Simulation summary

## HgCu4S5 (I-4)
vdW-DF2 results
DOS near EF (about ±0.2 eV): 0.749 states/eV per atom

## Hf2ZrTiN4 (Pmmm)
optB86b-vdW results
DOS near EF (about ±0.2 eV): 0.370 states/eV per atom

## Ni2CuSn (F-43m)
r2SCAN results
DOS near EF (about ±0.2 eV): 0.532 states/eV per atom
mean Fermi velocity ⟨vF⟩: 6.447 10⁵ m/s

## FeAlGe (I4mm)
WC results
DOS near EF (about ±0.2 eV): 0.263 states/eV per atom
mean Fermi velocity ⟨vF⟩: 4.366 10⁵ m/s
spin polarization around the Fermi energy: 65.43 %
maximum local spin moment: 1.123 μ_B

## SrAu5Zn (I-4m2)
TM results
DOS near EF (about ±0.2 eV): 0.394 states/eV per atom

## Mg6CuGa2 (P-62m)
HISS results
DOS near EF (about ±0.2 eV): 0.315 states/eV per atom

## La2PdAs2 (P63/mmc), external pressure of 1.5 GPa
TASK results
DOS near EF (about ±0.2 eV): 0.093 states/eV per atom

## YPdTl (P-62m)
SCAN results
DOS near EF (about ±0.2 eV): 0.655 states/eV per atom

## Zr4C2TeSe (P-6m2)
r2SCAN results
DOS near EF (about ±0.2 eV): 0.211 states/eV per atom
Hill shear modulus: 103.7 GPa
Hill-averaged Young's modulus: 252.8 GPa
single-crystal elastic constant C11: 270.5 GPa
single-crystal elastic constant C12: 79.60 GPa
single-crystal elastic constant C13: 90.58 GPa

## Hf5Se3S (Cm)
PBEsol results
DOS near EF (about ±0.2 eV): 0.457 states/eV per atom

## ZnY2Pd3 (P4/mmm)
r2SCAN+SOC results
remark: doubtful: the k-mesh, or the interpolation on it, may be too coarse
DOS near EF (about ±0.2 eV): 0.459 states/eV per atom

## VAu3 (Pm-3m)
r2SCAN results
DOS near EF (about ±0.2 eV): 0.755 states/eV per atom
mean Fermi velocity ⟨vF⟩: 3.369 10⁵ m/s
spin polarization around the Fermi energy: 44.08 %
single-crystal elastic constant C11: 145.0 GPa
single-crystal elastic constant C12: 124.5 GPa
single-crystal elastic constant C44: 37.17 GPa

## 2H-NbSe2, +1.5% uniaxial deformation along [1-100]
optB88-vdW results
DOS near EF (about ±0.2 eV): 1.004 states/eV per atom
strain energy: 1.796 meV per atom
stress along the uniaxial loading direction (positive for tension): 1.720 GPa

## PdCu2Al3 (P4/mmm), +1.6% biaxial strain in (001), no Poisson relaxation
revTPSS results
DOS near EF (about ±0.2 eV): 0.256 states/eV per atom

## Fe6IrGa (R-3m)
PBEsol results
DOS near EF (about ±0.2 eV): 0.816 states/eV per atom
spin polarization around the Fermi energy: -27.15 %
Hill shear modulus: 75.30 GPa
Hill-averaged Young's modulus: 201.2 GPa
single-crystal elastic constant C11: 362.4 GPa
single-crystal elastic constant C12: 148.7 GPa

## Y5N (R-3m)
PBEsol results
DOS near EF (about ±0.2 eV): 1.031 states/eV per atom
Hill shear modulus: 27.82 GPa
Hill-averaged Young's modulus: 71.57 GPa
single-crystal elastic constant C11: 115.8 GPa
single-crystal elastic constant C12: 40.50 GPa
single-crystal elastic constant C13: 19.20 GPa

## NaAuTe2 (C2/m), +2% biaxial strain in the (001) plane, other dimensions held
PBEsol results
DOS near EF (about ±0.2 eV): 0.189 states/eV per atom
mean Fermi velocity ⟨vF⟩: 8.145 10⁵ m/s
strain energy: 5.675 meV per atom
mean in-plane stress σ∥ (positive = tensile): 1.441 GPa

## MnFe4 (C2/m), (001) in-plane biaxial strain of +1.2%
PBEsol results
DOS near EF (about ±0.2 eV): 0.932 states/eV per atom
spin polarization around the Fermi energy: 42.26 %
maximum local spin moment: 2.223 μ_B
strain energy: 4.027 meV per atom
mean in-plane stress σ∥ (positive = tensile): 5.236 GPa

## Nb5S2 (I4/mmm)
r2SCAN+D3(BJ) results
remark: doubtful
DOS near EF (about ±0.2 eV): 0.628 states/eV per atom

## VMoS2Te2 (R3m)
r2SCAN+D3(BJ) results
DOS near EF (about ±0.2 eV): 0.199 states/eV per atom
spin polarization around the Fermi energy: 9.50 %
maximum local spin moment: 1.074 μ_B

## Cu2SnGeO6 (Pmm2)
rev-vdW-DF2 results
DOS near EF (about ±0.2 eV): 0.467 states/eV per atom

## MgFe2B2 (I4/mmm)
PBEsol+SOC results
remark: not the ground state
DOS near EF (about ±0.2 eV): 0.490 states/eV per atom
maximum local spin moment: 1.233 μ_B
max. abs. orbital moment on a single atom: 0.041 μ_B

## Sn2Te (P63/mmc)
AM05 results
remark: doubtful
DOS near EF (about ±0.2 eV): 0.552 states/eV per atom

## Co2AlSn2 (P-3m1)
PBEsol results
DOS near EF (about ±0.2 eV): 0.346 states/eV per atom
Hill shear modulus: 70.85 GPa
Hill-averaged Young's modulus: 181.7 GPa
single-crystal elastic constant C11: 219.5 GPa
single-crystal elastic constant C12: 92.63 GPa
single-crystal elastic constant C13: 94.22 GPa

## D03 Fe3Si
HSE06 results
DOS near EF (about ±0.2 eV): 0.654 states/eV per atom
spin polarization around the Fermi energy: -65.52 %
maximum local spin moment: 2.937 μ_B
measured: ordered moment = 1.35 μB (DO3 ordered, for Fe, polarized neutron diffraction)

## YMnPdGe2 (I-4m2), lattice parameters set to YMnNiGe2 values
r2SCAN results
DOS near EF (about ±0.2 eV): 0.363 states/eV per atom
spin polarization around the Fermi energy: -9.45 %
maximum local spin moment: 3.485 μ_B

## Ca2In (Cmcm), at 3 GPa
HSE06 results
DOS near EF (about ±0.2 eV): 0.512 states/eV per atom

## RuRh8 (I4/mmm), (001) in-plane biaxial strain of +2%
MS2 results
DOS near EF (about ±0.2 eV): 1.058 states/eV per atom

## Nb2C (P-3m1)
WC results
DOS near EF (about ±0.2 eV): 0.473 states/eV per atom

## V8CrMo (C2/m), lattice parameters set to TaV8Mo values
HISS results
DOS near EF (about ±0.2 eV): 0.974 states/eV per atom

## TaTi5Pt2 (P-4m2), lattice parameters set to TaTi5Fe2 values
r2SCAN-L results
DOS near EF (about ±0.2 eV): 0.874 states/eV per atom

## Hf2VSSe5 (P3m1)
r2SCAN+SOC results
DOS near EF (about ±0.2 eV): 0.249 states/eV per atom
maximum local spin moment: 1.477 μ_B
max. abs. orbital moment on a single atom: 0.030 μ_B